| Compound | Symmetry | Theory | Volume [A^3/atom] | observed |
|---|---|---|---|---|
| MnP-type platinum monogermanide | Pnma | PBE | 17 | volume 16.08 Å³/atom (diffraction) |
| Mg2PbO4 | Fd-3m | LDA | 11 | - |
| rock-salt ZrN | Fm-3m | r2SCAN | 12 | volume 11.99 Å³/atom (diffraction) |
| Ge4Si3C | P3m1 | PET-OMat-S (machine-learned potential) | 19 | - |
| ordered ZnS0.75Te0.25 | Amm2 | r2SCAN+D3(BJ) | 21 | - |
| ruthenium (Ru) | - | PBE | 14 | volume 13.57 Å³/atom (diffraction) |
| As1 Ca3 O8 P1 | R3m | PBEsol+D3(BJ) | 12 | - |
| CsKSn4Cl10 | I422 | r2SCAN | 30 | - |
| C3 Ge1 Si2 Sn2 | Cm | PET-MAD-S 1.6 (machine-learned potential) | 16 | - |
| AlScInN3 (aluminum scandium indium nitride) | Imm2 | PBE | 11 | - |
| cubic Rb3Bi | - | PBE | 48 | - |
| scheelite hafnium germanate | - | MACE-MPA-0 (machine-learned potential) | 11 | volume 10.34 Å³/atom (diffraction) |
| ordered W0.5Mo0.5Te2 | C2/m | PBE+D3(BJ) | 24 | - |
| ordered Ta1.5Nb0.5O5 | Pm | MACE-MPA-0 (machine-learned potential) | 17 | - |
| RbLuSe2 (rubidium lutetium selenide) | R-3m | MACE-MPA-0 (machine-learned potential) | 30 | volume 29.06 Å³/atom (153 K, diffraction) |
| Ag2ZnSnO4 | C2/m | PBE | 14 | - |
| Al3 In1 N1 Sb3 | R3m | r2SCAN | 25 | - |
| Bi1 Sb1 Te3 | P21/m | SevenNet-l3i5+D3(BJ) (machine-learned potential) | 32 | - |
| CoNiAlAs (cobalt nickel aluminum arsenide) | Pmc21 | MACE-MPA-0 (machine-learned potential) | 13 | - |
| L12-ordered CuAu3 | - | MACE-MPA-0 (machine-learned potential) | 17 | volume 15.76 Å³/atom (diffraction) |
| 4H-niobium diselenide | - | rev-vdW-DF2 | 22 | volume 22.24 Å³/atom (diffraction) |
| S1 Se1 Ti1 | P3m1 | LDA | 19 | - |
| ordered CdSe0.5Te0.5 | P3m1 | Stillinger-Weber (force field) | 31 | - |
| Ce1 La1 O2 Te1 | I4mm | MACE-MPA-0 (machine-learned potential) | 22 | - |